Calculated properties

Within r²SCAN, Ba2Tl2O5 [Ima2] is found to have an atomic volume of 18.2 Å³ per atom. Experiment gives Ba2Tl2O5 (Pnma) a volume of 18.17 Å³/atom (diffraction).
PbPO$_2$Br [I4mm, No. 107] was studied in r²SCAN, where its atomic volume equals 17.6 Å³ per atom.
Within r2SCAN+rVV10, NbWSe$_2$Te$_2$ [P$\bar{6}$m2, No. 187] is found to have an atomic volume of 23.8 Å³ per atom.
Within r2SCAN+SOC, In$_7$SnPb [P312, No. 149] is found to have an atomic volume of 27.0 Å³ per atom.
Ba$_2$SrCaS$_4$ [Cmmm, No. 65] was studied in GGA-PBEsol, where its atomic volume equals 28.4 Å³ per atom.
Within PET-OMAD-S (machine-learned potential), InTeS [Cmcm] is found to have an atomic volume of 25.8 Å³ per atom.
Within HSE, MgTiRuIr [F-43m] (-2% biaxial strain in the (111) plane) is found to have an atomic volume of 14.1 Å³ per atom.
PSeBr [R3m] was studied in rev-vdW-DF2, where its atomic volume equals 24.1 Å³ per atom.
Within TPSS, Ti$_3$PtN [Pm$\bar{3}$m, No. 221] is found to have an atomic volume of 13.6 Å³ per atom.
NbCu$_2$ [P6/mmm, No. 191] was studied in vdW-DF, where its atomic volume equals 14.3 Å³ per atom.
Within GGA-PBEsol, gurimite (Ba$_3$V$_2$O$_8$) (-0.5% biaxial strain parallel to (0001)) is found to have an atomic volume of 15.4 Å³ per atom. Experiment gives unstrained Ba3V2O8 (R-3m) a volume of 15.70 Å³/atom (diffraction).
Sb$_4$Al$_3$PAs$_6$ [R3m, No. 160] was studied in MACE-MPA-0 (machine-learned potential), where its atomic volume equals 31.0 Å³ per atom.
Within r²SCAN, rhombohedral cesium sodium cerium chloride (CsNa2CeCl6) [R3] is found to have an atomic volume of 30.6 Å³ per atom.
Within PET-OMat-S (machine-learned potential), α-CdP$_2$ (-1.2% biaxial strain parallel to (001)) is found to have an atomic volume of 23.7 Å³ per atom. Measurements on unstrained CdP2 (Pna21) find a volume of 23.07 Å³/atom (diffraction).
W$_2$Nb [Cmcm, No. 63] was studied in r²SCAN, where its atomic volume equals 16.5 Å³ per atom.
Hf$_2$CrMn$_2$Fe [C2/m, No. 12] was studied in GGA-PBEsol, where its atomic volume equals 13.8 Å³ per atom.
ZnCd$_4$S$_2$Te$_3$ [R3m, No. 160] was studied in Stillinger-Weber (force field), where its atomic volume equals 29.0 Å³ per atom.
InGa2AlAs4 [Amm2] was studied in PET-MAD-S 1.6 (machine-learned potential), where its atomic volume equals 24.2 Å³ per atom.
Li$_3$TaO$_4$ [C2/m, No. 12] was studied in SevenNet-l3i5 (machine-learned potential), where its atomic volume equals 9.7 Å³ per atom. In experiments on Li3TaO4 (C2/c), the volume is 9.43 Å³/atom (293 K, diffraction).
Ca$_4$As$_2$ClBr [P2/m, No. 10] was studied in SevenNet-l3i5 (machine-learned potential), where its atomic volume equals 27.7 Å³ per atom.
Cs$_2$YScS$_4$ [P$\bar{3}$m1, No. 164] was studied in r²SCAN, where its atomic volume equals 27.5 Å³ per atom.
SnSi [Amm2, No. 38] was studied in GFN1-xTB (tight binding), where its atomic volume equals 27.3 Å³ per atom.
Ca4BiSe2I [I4/mmm] was studied in vdW-DF-cx, where its atomic volume equals 29.5 Å³ per atom.
NaLi2O9 [Imm2] was studied in MACE-MPA-0 (machine-learned potential) (remark: doubtful: it relaxed to a cell whose proportions differ from the given one's by over 8%), where its atomic volume equals 11.7 Å³ per atom.
Within r²SCAN, Ga$_5$PAs$_3$Sb [Imm2, No. 44] is found to have an atomic volume of 23.4 Å³ per atom.
ZrSiO4 [I41/amd] was studied in PET-OMAD-S (machine-learned potential), where its atomic volume equals 10.9 Å³ per atom. In the lab, it shows a volume of 10.90 Å³/atom (diffraction).
Within HISS, IrAl$_5$ [Pmmm, No. 47] is found to have an atomic volume of 14.9 Å³ per atom.
TiRh$_7$ [Fm$\bar{3}$m, No. 225] (+3% biaxial strain parallel to (001)) was studied in HSEsol, where its atomic volume equals 13.7 Å³ per atom.
TaS [Cm, No. 8] was studied in PET-OMat-S (machine-learned potential), where its atomic volume equals 16.5 Å³ per atom.
Within r²SCAN, ZrTiZn$_4$ [Pmmm, No. 47] is found to have an atomic volume of 16.0 Å³ per atom.
Within HSE, MgYIr$_2$Ga$_2$ [P$\bar{3}$m1, No. 164] (+2% biaxial strain parallel to (0001)) is found to have an atomic volume of 17.9 Å³ per atom.
Within r²SCAN, KHBr$_2$ [R$\bar{3}$m, No. 166] is found to have an atomic volume of 36.4 Å³ per atom.